Computed values

trigonal ordered Mg0.5Zn0.5Te (space group P3m1, #156) / PET-OMat-S (machine-learned potential) / atomic volume: 32.1 Å3/atom
Ge4SSe3 (space group Pmm2) / rev-vdW-DF2 / atomic volume: 22.3 Å3/atom
orthorhombic gold(III) selenide (space group Fdd2, #43) / SevenNet-0 (machine-learned potential) (remark: doubtful: it relaxed to a cell whose proportions differ from the given one's by over 8%) / atomic volume: 26.1 Å3/atom
MnCoAl2 (space group P4/mmm) / DFT-PBE / atomic volume: 12.2 Å3/atom
GaSb3Se2Te4 (space group Cm) / vdW-DF-cx / atomic volume: 29.8 Å3/atom
orthorhombic ruthenium palladium nickel silicide RuPd2Ni3Si3 (space group Amm2, #38) / SevenNet-l3i5 (machine-learned potential) / atomic volume: 12.6 Å3/atom
PdAl2 (space group Fm-3m) / DFT-PBE / atomic volume: 17.5 Å3/atom
orthorhombic hafnium nickel silicide HfNiSi2 (space group Pmn2_1, #31), biaxial ε∥ = +1.5%, (001) plane / DFT-PBEsol / atomic volume: 14.0 Å3/atom
tetragonal zirconium silicon selenide (space group P4/nmm, #129) / MACE-MPA-0+D3(BJ) (machine-learned potential) / atomic volume: 17.8 Å3/atom; vs expt.: volume = 18.30 Å³/atom (diffraction)
SrTiO3 (space group P4mm), at 15 GPa / PBE+SOC / atomic volume: 11.4 Å3/atom; vs expt.: SrTiO3 (Pm-3m) at ambient pressure: volume = 11.91 Å³/atom (diffraction)
monoclinic lanthanum tantalum oxide LaTa3O9 (space group C2/m, #12), ε_[001] = +0.8%, uniaxial / SevenNet-0 (machine-learned potential) / atomic volume: 14.4 Å3/atom; vs expt.: unstrained LaTa3O9 (Pnma): volume = 12.11 Å³/atom (diffraction)
HfFe6Ge6-type Sn6Mn6Lu, spins antiparallel between neighbouring (0001) planes / DFT-PBE / atomic volume: 17.9 Å3/atom
IrCoNiAl3 (space group P3m1) / MACE-MPA-0 (machine-learned potential) / atomic volume: 12.6 Å3/atom
W2SnMoSe4Te4 (space group Cm), +2% biaxial strain in the (100) plane / rev-vdW-DF2 / atomic volume: 25.4 Å3/atom
Cd2STe (space group P3m1) / Stillinger-Weber (force field) / atomic volume: 29.1 Å3/atom
tetragonal Al3As2Sb (space group I-4m2, #119), biaxial ε∥ = +1%, (001) plane / DFT (LDA) / atomic volume: 24.5 Å3/atom
rhombohedral ordered HgSe0.5Te0.5 (space group R-3m, #166) / DFT-PBE / atomic volume: 26.7 Å3/atom
tetragonal ordered ZnS0.5Se0.5 (space group P-4m2, #115) / Stillinger-Weber (force field) / atomic volume: 21.5 Å3/atom
monoclinic CSi2N4 (space group P2_1/m, #11) / GFN1-xTB (tight binding) / atomic volume: 9.4 Å3/atom
trigonal AlGa5P4As2 (space group P3m1, #156) / GFN1-xTB (tight binding) / atomic volume: 23.9 Å3/atom
CrVO3 (space group R32) / MACE-MPA-0 (machine-learned potential) / atomic volume: 10.5 Å3/atom
tetragonal Ti2CN (space group P4/mmm, #123), ε_[100] = +2%, uniaxial / PET-OMat-S (machine-learned potential) / atomic volume: 10.0 Å3/atom
trigonal ordered BiTe0.5Se0.5 (space group P3m1, #156), biaxial ε∥ = +0.75%, (0001) plane / MACE-MPA-0+D3(BJ) (machine-learned potential) / atomic volume: 31.8 Å3/atom
tetragonal lithium magnesium manganese oxide LiMg6MnO8 (space group P4/mmm, #123) / PBE+U / atomic volume: 9.6 Å3/atom